(1 1 0) Au2NiMo surface (P4mm, #99), 7.8 Å film; r²SCAN+rVV10; WF: 4.85 eV
(1 0 0) IrGeP surface (Pmn2_1, #31), 10.1 Å film; GAM; WF: 4.62 eV
(1 1 0) InTeS surface (P2_1/c, #14), 8.4 Å film; r²SCAN+D4 (remark: doubtful); WF: 5.14 eV
Fe5O8 (C2/m), (110) surface, 9.5 Å film; r²SCAN+rVV10; WF: 5.72 eV
HfIrCoAl (F-43m), (110) surface, 8.7 Å film; DFT (PBEsol); WF: 4.33 eV
(1 1 0) Pd4Fe surface (I4/m, #87), 4.3 Å film; DFT (PBEsol); WF: 4.90 eV
(1 1 0) MnP-type IrSi surface, 5.6 Å film; DFT (r2SCAN); WF: 4.88 eV; vs expt.: IrSi (Pnma): work function 5.08 eV (photoemission in UHV)
(10-10) Zn2Ni3Ti surface (P-3m1, #164), 10.6 Å film; hybrid DFT (HSE06); WF: 3.88 eV
(1 1 0) Zn3WZr4 surface (P4/mmm, #123), 4.7 Å film; r²SCAN+SOC; WF: 4.02 eV
(1 1 0) Ni4Rh surface (I4/m, #87), 11.9 Å film; DFT (r2SCAN); WF: 4.41 eV
(1 1 0) Al3Ni3Co surface (Imm2, #44), 10.5 Å film; DFT (r2SCAN); WF: 4.62 eV
PdNi4S8 (F-43m), (001) surface, 9.4 Å film; DFT (PBEsol); WF: 5.40 eV
(1 1 0) AuYCaGe surface (F-43m, #216), 7.5 Å film; DFT (r2SCAN); WF: 3.44 eV
Ga2Ir2ScMg, thin film exposing the (11-20) face, about 9 Å thick, with In for the outermost Ga; TM; WF: 4.21 eV
(1 0 0) Al4CoSc2Ge2 surface (I4/mmm, #139), 8.0 Å film; HISS; WF: 4.27 eV
(1 1 1) In2Zr6N surface (Fm-3m, #225), 10.3 Å film; DFT (r2SCAN); WF: 4.09 eV